We ran r2SCAN+rVV10 on Cl6 Se1 Tl2 in Fm-3m and found that its calculated band-gap energy is 2.47 eV. When ordered Hg0.5Cd0.5Te in R3m is calculated with r2SCAN+rVV10, the calculated band-gap energy is 0.17 eV. We ran DFT-r2SCAN on K2SeBr6 (potassium hexabromoselenate) in Fm-3m and found that its ΔH_f is -1.01 eV atom⁻¹. We ran DFT-r2SCAN on Ba2 Fe1 O6 Re1 in Fm-3m and found that its ΔH_f is -2.41 eV atom⁻¹. We ran DFT-r2SCAN on MnFe3CoIr3 in R-3m and found that its ΔH_f is -0.23 eV atom⁻¹. We ran r2SCAN+U+rVV10 on Na2Ni(SeO4)2·2H2O in P-1 and found that its maximum local moment m_max is 1.72 μB, its volume magnetization μ_0M is 0.00 T and its energy by which FM order is favored over the best competing order is -1 meV per magnetic atom. We ran DFT-r2SCAN on Be1 F4 Tl1 in P-3 and found that its cell volume per atom is 14.7 Å3/atom. When Co1 H4 Mg1 Na1 in I4mm is calculated with DFT-r2SCAN, the mass per unit volume is 2.84 g/cm^3, the energy above the convex hull of competing phases is 83 meV per atom and the cohesive energy is 2.61 eV atom⁻¹. We ran r2SCAN+rVV10 on Cl1 Rb5 S2 in P2_12_12_1 and found that its mass per unit volume is 3.15 g/cm^3, its energy above the convex hull of competing phases is 26 meV per atom and its cohesive energy is 2.92 eV atom⁻¹. When CsCoMnO4 in I-4 is calculated with DFT-PBE, the mass per unit volume is 3.86 g/cm^3, the energy above the convex hull of competing phases is 42 meV per atom, the cohesive energy is 4.62 eV atom⁻¹ and the DOS(E_F) is 0.46 per eV per atom. When MgF2 (magnesium fluoride) in Im-3m is calculated with DFT-PBE, the cell volume per atom is 32.5 Å3/atom. As measured, MgF2 (P42/mnm) has a volume of 10.88 Å³/atom (diffraction). When NaFeF3 (sodium iron trifluoride) in R-3 is calculated with DFT-HSE06, the calculated direct gap E_g^dir is 3.86 eV. When F13 K3 Na2 Th2 in Amm2 is calculated with DFT-r2SCAN, the cell volume per atom is 15.3 Å3/atom. When B2 Co3 Y1 in P6/mmm (double counting: fixed, kelvin: 600) is calculated with PBEsol+DMFT at 600 K with a fixed double counting, the magnetic-ion contribution to the states at the poorer edge of the DMFT gap (0 if there is no gap or a wide band sets it) is 0.0 %. We ran DFT-PBE on Zr2O3 in P-4m2 and found that its shear modulus G is 117 GPa and its E is 299 GPa. We ran r2SCAN+rVV10 on Ag1 Cl2 In1 O1 in Pmmn and found that its cell volume per atom is 20.0 Å3/atom. We ran DD-r2SCANH on H6 P2 Si3 in I2_13 and found that its calculated band-gap energy is 6.58 eV. When Cs1 Te6 Th2 in Amm2 is calculated with r2SCAN+rVV10, the ΔH_f is -1.31 eV atom⁻¹. We ran r2SCAN+U+rVV10 on Co1 I4 Pt1 in P4_2/mcm and found that its cell volume per atom is 40.3 Å3/atom. We ran DFT-r2SCAN on Cu3 Li3 O8 V2 in C2/c and found that its cell volume per atom is 11.2 Å3/atom. We ran r2SCAN+U+rVV10 on Br6 Mn1 Ru1 in P312 and found that its cell volume per atom is 27.5 Å3/atom. When K3 O9 Rb6 Rh2 in P1 is calculated with DFT-r2SCAN, the cell volume per atom is 20.4 Å3/atom. When Be2 N2 Yb1 in P-3m1 is calculated with DFT-r2SCAN, the bulk modulus is 178 GPa. When Ag1 Cd2 Se4 Tl1 in Cm is calculated with DFT-HSE06, the calculated band-gap energy is 0.09 eV.